intermetallic CoAl3 (P63/mmc, No. 194) by DFT-PBEsol → formation energy from the elements -0.41 eV per atom [experiment: CoAl3 (phase not stated): formation enthalpy -36.4 kcal/mol (298 K)]
thallium tin lead sulfide Tl2SnPbS3 (Cm, No. 8) by DFT-r2SCAN → directionally averaged hole effective mass (harmonic mean) 0.237 m_e, ω_max(Γ) of the simulation cell 260.4 1/cm, energy of mixing ΔE_mix (reference states: Tl2Pb2S3 and Tl2Sn2S3, both in space group C2/m) 0.709 meV atom⁻¹
K3BAsP (Cc, No. 9) by vdW-DF → average volume per atom 31.4 Å³ per atom
FrCs3Br4Cl4 (Amm2) by DFT-PBEsol → G_VRH 4.61 GPa, Hill-averaged Young's modulus 11.87 GPa, ω_max(Γ) of the simulation cell 242.3 1/cm, energy of mixing ΔE_mix (reference states: FrBrCl and CsBrCl, both in space group C2/m) 0.529 meV atom⁻¹, Poisson's ratio (Hill) 0.289, vL (polycrystal) 2.046 km s⁻¹
kotulskite (palladium monotelluride) (P63/mmc, No. 194) by rMS-RPBEl → calculated energy band gap 0.00 eV [experiment: band gap 0 eV (a metal, no gap)]
potassium niobium bismuth oxide K2NbBiO6 (Fm-3m, No. 225) by DFT-r2SCAN → effective mass of electrons 0.25 m_e
intermetallic LaZnIn2 (C2/m, No. 12) by DFT-r2SCAN → electronic density of states near the Fermi level (within about 0.4 eV) 0.462 states/eV per atom, ω_max(Γ) of the simulation cell 159.2 1/cm
magnesium tantalum niobium nitride Mg4TaNbN6 (C2, No. 5) by LDA+SOC (remark: doubtful: it includes the strain energy of another functional's geometry) → energy of mixing ΔE_mix (reference states: Mg2TaN3 and Mg2NbN3, both in space group C2/c) 0.109 meV atom⁻¹
CoGe (Pnma), -2% biaxial strain in the (010) plane by vdW-DF-cx → electronic density of states near the Fermi level (within about 0.2 eV) 0.813 states/eV per atom
CuC4N2H4Cl2 (C2/m, No. 12), 1.5 GPa by HSE06+D3(BJ) (remark: without LO-TO splitting) → maximum zone-center phonon frequency (no LO-TO splitting) 3272 1/cm
SrB2SiO6 (R-3, No. 148) by optB86b-vdW → average volume per atom 10.3 Å³ per atom
intermetallic W5Mo (P4/mmm, No. 123), using the Nb5Mo cell parameters by DFT-PBEsol → electronic density of states near the Fermi level (within about 0.2 eV) 0.515 states/eV per atom, isotropically averaged Drude plasma energy 6.792 eV, in-plane Drude plasma frequency 6.812 eV, ωp ∥ c 6.752 eV, directionally averaged resistivity–mean free path product 9.146 10⁻¹⁶ Ω m², ρλ perpendicular to the c-axis 9.182 10⁻¹⁶ Ω m²
barium lead tin sulfide Ba3Pb2SnS6 (C2, No. 5) by DFT-PBEsol → formation energy from the elements -1.33 eV per atom
intermetallic Ti2Ru3PtAl2 (P4/mmm, No. 123) by PET-OMAD-S (machine-learned potential) → formation energy from the elements -0.85 eV per atom
Al3Nb3Si2C4 (P-3m1, No. 164) by DFT-r2SCAN → calculated density 5.179 g/cc, average nearest-neighbor distance ⟨dNN⟩ 2.221 Å, a 3.096 Å, lattice constant c 17.92 Å, mean radius of the first coordination shell around the niobium site 2.212 Å
3R-molybdenum disulfide by rVV10 → average volume per atom 18.5 Å³ per atom [experiment: volume 17.61 Å³/atom (diffraction)]
intermetallic TaNi (P4/nmm, No. 129) by DFT (LDA) → average volume per atom 13.7 Å³ per atom
yttrium zinc telluride Y2Zn2Te (P-6m2, No. 187) by r2SCAN+rVV10 → electronic density of states near the Fermi level (within about 0.2 eV) 0.552 states/eV per atom
intermetallic Ta2NiPdAl2 (C2/m, No. 12) by DFT-HSE06 (remark: without LO-TO splitting) → maximum zone-center phonon frequency (no LO-TO splitting) 506 1/cm
γ-MoC (P-6m2), +3% biaxial strain in the (10-10) plane by DFT-r2SCAN → frequency of the lowest Γ-point optical mode (negative values denote imaginary frequencies) 418.7 1/cm
actinium copper fluoride AcCuF6 (C2/m, No. 12) by SCAN+rVV10 (remark: doubtful: it includes the strain energy of another functional's geometry) → formation energy from the elements -3.19 eV per atom
AgLaSeTe (R-3m, No. 166) by r2SCAN+SOC → formation energy from the elements -1.38 eV per atom
ordered MgSi0.5Sn0.5 (I4/mmm, No. 139) by DFT-HSE06 → average volume per atom 20.4 Å³ per atom
ilmenite-type zinc metasilicate (R-3, No. 148), uniaxial strain ∥ [1-100]: -0.75% by DFT (LDA) → calculated energy band gap 3.94 eV
cesium potassium zinc selenide CsK3Zn2Se4 (Cm, No. 8) by DFT-PBEsol → average volume per atom 30.4 Å³ per atom
hexagonal FeInO3, 12 GPa by MACE-MPA-0 (machine-learned potential) (remark: not the ground state; without LO-TO splitting) → maximum zone-center phonon frequency (no LO-TO splitting) 606 1/cm
AlSc4C2Sb (P-6m2, No. 187) by r2SCAN-L → electronic density of states near the Fermi level (within about 0.2 eV) 0.351 states/eV per atom
lanthanum dibromide (LaBr2) (R3m, No. 160), +2.4% (0001) biaxial strain by HSE06+D3(BJ) → frequency of the lowest Γ-point optical mode (negative values denote imaginary frequencies) -105.1 1/cm
AlB2PAs2 (Imm2, No. 44), 10 GPa by PET-MAD-S 1.6 (machine-learned potential) → average volume per atom 14.5 Å³ per atom
BiIn2Pt4Ti4Sb (I-4, No. 82), uniaxial strain ∥ [110]: +1.5% by mBEEF → calculated minimum vertical band gap 0.845 eV
Ca4RbKCs2Sb4 (I4mm, No. 107) by DFT-PBEsol → bulk modulus K 19 GPa
zinc scandium tin nitride ZnSc2SnN4 (I-4, No. 82) by AM05 (remark: doubtful: it includes the strain energy of another functional's geometry) → formation energy from the elements -0.78 eV per atom